First-principles data

CsAg$_3$Se$_2$ (space group #12) / r²SCAN+rVV10 / atomic volume 26 Å³/atom; vs expt.: volume 26.02 Å³/atom (diffraction)
RbPbLu4Te4 (space group P-3m1) / r2SCAN / shear modulus μ 26 GPa / Young's modulus (Y) 65 GPa
MnReF$_6$ (space group #146) / r²SCAN+U (remark: the magnetic order is undecided) / net spin moment 1.0 μ_B/atom
rock-salt TiC (space group Fm-3m) / derived from ABINIT (r²SCAN) and from the RPA on formation and cohesion (on PBE's orbitals) / RPA correction to the formation energy 0.03 eV atom⁻¹
Ba$_2$AuH$_3$ (space group #164) / HSE06 / enthalpy of formation -0.5 eV atom⁻¹
Na$_6$Ni$_3$Sn$_7$O$_{20}$ (space group #11) / r²SCAN+U / atomic volume 13 Å³/atom
Mn$_5$PtGa$_2$O$_{12}$ (space group #12) / PBEsol (remark: the magnetic order is undecided) / max. atomic moment 4.15 μ_B / μ_0M_s 0.26 T / absolute DOS spin polarization at E$_F$ 4 % / ferromagnetic stabilization energy relative to the lowest competing magnetic order -27 meV per magnetic atom
Ti$_5$VGa$_2$ (space group #6) / PBEsol / crystal density 5.85 g/cm3 / density of states at the Fermi energy 1.46 per eV per atom